Computed values

SevenNet-0 (machine-learned potential) predicts that Ti<sub>4</sub>Mo<sub>2</sub>CN in P-3m1 (remark: doubtful: it relaxed to a cell whose proportions differ from the given one's by over 8%) has a shear modulus (Hill average) of 60.49 GPa, a Young's modulus (Hill average) of 165.4 GPa, an elastic constant C11 of 324.6 GPa, an elastic constant C12 of 180.3 GPa, an elastic constant C13 of 139.0 GPa and an elastic constant C33 of 304.8 GPa.
DFT-PBEsol gives cubic BaSnO3 in Pm-3m (at 20 GPa) a shear modulus (Hill average) of 128.8 GPa, a Young's modulus (Hill average) of 328.5 GPa, an elastic constant C11 of 446.7 GPa, an elastic constant C12 of 142.2 GPa and an elastic constant C44 of 115.1 GPa. Experiment gives BaSnO3 (Pm-3m) at ambient pressure a Young's modulus of 244 GPa (powder, ultrasonic pulse-echo). Experiment gives BaSnO3 (cubic, Pm-3m) at ambient pressure a shear modulus of 99.9 GPa (ceramic).
PET-OMAD-S (machine-learned potential) predicts that rock-salt RbI in Fm-3m (at 2 GPa) has a shear modulus (Hill average) of 6.10 GPa, a Young's modulus (Hill average) of 16.69 GPa, an elastic constant C11 of 52.11 GPa, an elastic constant C12 of 5.37 GPa, an elastic constant C44 of 1.29 GPa and a Poisson's ratio (Hill average) of 0.367. Experimentally, RbI (Fm-3m) at ambient pressure has a shear modulus of 5.03 GPa, a Young's modulus of 13 GPa (polycrystal, 298 K) and a C12 of 3.776 GPa (300 K). Experimentally, RbI (NaCl structure, Fm-3m) at ambient pressure has a C44 of 2.78 GPa (single crystal, 298 K, adiabatic, ultrasonic) and a Poisson's ratio of 0.304 (polycrystal, 298 K, Voigt-Reuss-Hill average of single-crystal constants, from single-crystal elastic constants). Experimentally, RbI (rock-salt, Fm-3m) at ambient pressure has a C11 of 25.6 GPa (single crystal, 300 K).
PET-OMAD-S (machine-learned potential) predicts that kotulskite (PdTe) in P6<sub>3</sub>/mmc has a shear modulus (Hill average) of 24.05 GPa, a Young's modulus (Hill average) of 67.21 GPa, an elastic constant C11 of 140.0 GPa, an elastic constant C12 of 102.8 GPa, an elastic constant C13 of 83.68 GPa and an elastic constant C33 of 160.5 GPa.
PET-OMAD-S (machine-learned potential) predicts that MgSiS<sub>3</sub> in R-3 has a shear modulus (Hill average) of 44.20 GPa, a Young's modulus (Hill average) of 113.0 GPa, an elastic constant C11 of 159.1 GPa, an elastic constant C12 of 63.00 GPa, an elastic constant C13 of 47.46 GPa and an elastic constant C33 of 134.8 GPa.
PET-OMAD-S (machine-learned potential) gives LiPF6 in R-3 a shear modulus (Hill average) of 16.93 GPa, a Young's modulus (Hill average) of 38.59 GPa, an elastic constant C11 of 34.52 GPa, an elastic constant C12 of -1.02 GPa, an elastic constant C13 of 13.01 GPa and an elastic constant C33 of 54.37 GPa.
DFT-PBEsol predicts that ScAl<sub>3</sub>N<sub>4</sub> in Cm has a shear modulus (Hill average) of 81.00 GPa, a Young's modulus (Hill average) of 211.4 GPa, a highest zone-centre vibration of the computed cell of 732.3 cm⁻¹, a Poisson's ratio (Hill average) of 0.305, a longitudinal speed of sound in a polycrystal of 9.307 km/s and a transverse speed of sound in a polycrystal of 4.932 km/s.
DFT-PBEsol gives CdHg<sub>3</sub>S<sub>4</sub> in Cm a shear modulus (Hill average) of 16.04 GPa, a Young's modulus (Hill average) of 44.20 GPa, a highest zone-centre vibration of the computed cell of 288.6 cm⁻¹, an energy of mixing from CdS and HgS in the P63mc structure of 2.261 meV/atom, a Poisson's ratio (Hill average) of 0.378 and a longitudinal speed of sound in a polycrystal of 3.438 km/s.